When monoclinic Au1 I1 Te1 [#14] is calculated with r2SCAN+D4, the calculated Eg is 0.98 eV. In experiments on it, the optical gap is 0.9 eV (approximate value, spectral reflectance).
When hexagonal lead telluride (PbTe) [#194] is calculated with DFT-PBEsol, the mean atomic volume is 41.5 Å³/atom. As measured, PbTe (Fm-3m) has a volume of 33.90 Å³/atom (diffraction).
We ran PBE+D3(BJ) on Ga2SeTe2 [C2/m] and found that its electronic density of states near the Fermi level (within about 0.2 eV) is 0.343 states/eV per atom.
When LaYO3 [P3m1] (+3% uniaxial strain along [11-20]) is calculated with HSE06@PBE, the calculated Eg is 5.86 eV.
When rhombohedral As1 P1 Sn1 Zn1 [#160] is calculated with PET-OMat-S (machine-learned potential), the ΔHf is -0.13 eV/atom.
When C40 TaGe2 ((0001) plane strained biaxially by +1.5%) is calculated with PW91, the electronic density of states near the Fermi level (within about 0.2 eV) is 0.373 states/eV per atom, the strain energy is 7.205 meV atom⁻¹ and the mean in-plane stress σ∥ (positive = tensile) is 4.433 GPa.
When tetragonal F2 K4 Se2 Sr1 [#123] (uniaxial [001] strain of -1.2%) is calculated with SevenNet-l3i5+D3(BJ) (machine-learned potential), the mean atomic volume is 38.0 Å³/atom.
When wurtzite BAs [#186] ((0001) plane strained biaxially by +1.2%) is calculated with GFN1-xTB (tight binding), the strain energy is 4.715 meV atom⁻¹ and the mean in-plane stress σ∥ (positive = tensile) is 4.689 GPa.
When monoclinic intermetallic ScMo2Cr [#10] ((100) plane strained biaxially by -1%) is calculated with DFT-PBEsol, the length of lattice vector a is 2.781 Å, the lattice parameter b is 4.265 Å, the unit-cell parameter c is 5.162 Å, the crystallographic density Dx is 7.952 g cm⁻³, the avg. NN distance rNN is 2.623 Å and the distance from chromium to the closest atom in its first coordination shell is 2.599 Å.
When tetragonal molybdenum zirconium nitride (MoZrN2) [#123] is calculated with PET-OMat-S (machine-learned potential), the bulk modulus B0 is 272 GPa.
We ran HSE06@PBE on tetragonal ordered Cd0.5Zn0.5Cl2 [#82] and found that its calculated direct band gap is 5.045 eV.
We ran DFT-r2SCAN on trigonal niobium molybdenum chromium nitride (Nb3MoCrN5) [#156] (under 9 GPa pressure) and found that its electronic density of states near the Fermi level (within about 0.2 eV) is 0.415 states/eV per atom.